Simulation summary

Calculations on Ti4CoCu [P4/mmm] (+0.5% biaxial strain parallel to (110)) with EAM (force field) (remark: doubtful: it relaxed to a cell whose proportions differ from the given one's by over 8%) yield a mean atomic volume of 15.7 Å³ per atom.

Calculations on BaTeBr [Immm] with DFT (r2SCAN) yield a mean atomic volume of 40.1 Å³ per atom.

Calculations on RhAuCu4 [Pmmm] (-3% biaxial strain parallel to (001)) with DFT-PBEsol yield a mean atomic volume of 12.7 Å³ per atom.

With DFT-PBEsol, we obtain for Cd3SbCl3 [Pm] a mean atomic volume of 32.8 Å³ per atom.

Calculations on V6Ni3Pt [Amm2] (at 4 gigapascals) with DFT (r2SCAN) yield a mean atomic volume of 12.3 Å³ per atom.

With DFT (r2SCAN), we obtain for U2N2Te [P-3m1] a mean atomic volume of 19.6 Å³ per atom. Experiment gives U2N2Te (I4/mmm) a volume of 19.80 Å³/atom (diffraction).

With DFT-PBEsol, we obtain for Li3BrI2 [Imm2] a mean atomic volume of 29.2 Å³ per atom.

Calculations on RhCo5 [C2/m] with DFT (LDA) yield a mean atomic volume of 10.6 Å³ per atom.